Simulation summary

ZnNiHf<sub>2</sub>N (P4/nmm), (100) face, 11.9 Å film | HSE12 | density of states within about 0.2 eV of the Fermi level: 0.320 states/eV per atom
CaSrBa<sub>2</sub>Se<sub>4</sub> (P2/m), As dopant on a Se site (AsSe) (next to 3 Ba, 2 Ca and 1 Sr), 1 in 24 | hybrid DFT (HSE06) | theoretical widest gap near the Fermi level: 1.170 eV | theoretical gap between filled and empty levels: 1.111 eV | net spin moment of the cell: 1 μB
hexagonal potassium lithium sulphate, neutral Li monovacancy (VLi), 42-atom cell | revTPSS | net spin moment of the cell: 1 μB | largest spin moment on one atom: 0.084 μB
Ba<sub>2</sub>SbSnP (P2<sub>1</sub>/m), (100) face, 14.7 Å film | hybrid DFT (HSE06) | theoretical smallest direct gap: 0.793 eV
Ag3GaBi3S8 (R-3m), neutral Ag interstitial, 30-atom cell | DFT (PBEsol) | density of states within about 0.4 eV of the Fermi level: 0.206 states/eV per atom
Ag<sub>5</sub>ScY<sub>4</sub> (P4/mmm), (110) face, 9.9 Å film | HSEsol (remark: doubtful: it includes the strain energy of another functional's geometry) | surface energy: 1.18 J/m2
3R-CuCNS | DD-r2SCANH | theoretical widest gap near the Fermi level: 4.298 eV | theoretical gap between filled and empty levels: 4.298 eV [experiment: band gap 3.6 eV (beta, hexagonal (rhombohedral), powder, UV-visible absorption)]
rock salt scandium monoselenide, Zr dopant on a Sc site (ZrSc), 1 in 16 | r2SCAN+rVV10 | density of states within about 0.4 eV of the Fermi level: 0.632 states/eV per atom